| crystal | space group | theory | volume [A^3/atom] | experimental value |
|---|---|---|---|---|
| BLaN2 | P-1 | r²SCAN | 12.8 | volume = 12.64 Å³/atom (diffraction) |